Computed values

[PET-OMAD-S (machine-learned potential)] ZnTe (P3m1): V/N = 28.0 Å³ per atom; vs experimental value: ZnTe (F-43m): volume 28.22 Å³/atom (diffraction)
[DFT-HSE06] orthorhombic Ir5Pt (Cmmm, orthorhombic): V/N = 14.2 Å³ per atom
[SevenNet-0 (machine-learned potential)] SrAuO2 (R-3m): V/N = 20.5 Å³ per atom
[DFT-r2SCAN] orthorhombic Rb2PdF3Cl (Amm2, orthorhombic): V/N = 22.4 Å³ per atom
[DFT-r2SCAN] orthorhombic ordered Zr1.5Hf0.5N (Amm2, orthorhombic): V/N = 15.9 Å³ per atom
[r2SCAN+D4] Ca3S2Te (P-3m1), -0.75% biaxial strain in the (0001) plane: V/N = 25.6 Å³ per atom
[DFT-r2SCAN] In2O3 (R-3): V/N = 13.5 Å³ per atom; vs experimental value: In2O3 (R-3c): volume 12.61 Å³/atom (diffraction)
[DFT-HSE06] rhombohedral Ba2ScBiO6 (R-3, rhombohedral), under biaxial strain of +2% in the (0001) plane: V/N = 15.0 Å³ per atom